Computed values

AuCaLaPd [F-43m], (110) facet, 12.7 Å thick film; HSE06 hybrid DFT (remark: doubtful); average DOS within approximately ±0.2 eV of the Fermi level 0.617 states/eV per atom
LaRh6Ge4 [P-6m2], neutral Ge vacancy (9-fold site), 33-atom cell, from the pure elements; DFT (PBEsol); formation energy E_f 4.09 eV
Mo3W5 [R32]; r2SCAN meta-GGA; ΔHf 0.10 eV atom⁻¹
B3LiN6Sr4 [Im-3m], neutral boron vacancy defect (VB), calculated in a cell of 28 atoms; DFT (PBEsol); net spin magnetization integrated over the cell 1 Bohr magnetons; largest on-site spin moment 0.199 Bohr magnetons
Ag2S3 [Fdd2], (100) facet, 15.0 Å thick film; mBEEF; ionization energy 5.72 eV
Cu3MnSc4 [Pmmm]; r2SCAN meta-GGA; average DOS within approximately ±0.4 eV of the Fermi level 0.832 states/eV per atom; degree of spin polarisation around EF -17.79 %; largest on-site spin moment 3.826 Bohr magnetons
AlGa2P3 [Cc], (010) facet, 11.6 Å thick film; HSE06 hybrid DFT; ionization energy 5.92 eV
zeta′-Au5Sn; DFT (PBEsol); volume 17.8 Å³/atom; vs experimental value: volume = 17.88 Å³/atom (diffraction)
BaMnP2Rh [I-4m2], (100) facet, 7.8 Å thick film; SOGGA; work function φ 3.82 eV
CGeSi2 [C2], (100) facet, 12.0 Å thick film; HSE06 hybrid DFT; calculated E_gap 0.70 eV
Ag2BaGa2Mg2 [R-3m], (10-11) facet, 11.6 Å thick film; DFT (PBEsol); surface energy σ 1.03 J/m²
BPt2Rh4Sc2 [I4/mmm], (101) facet, 18.4 Å thick film; HSE06 hybrid DFT; work function φ 4.70 eV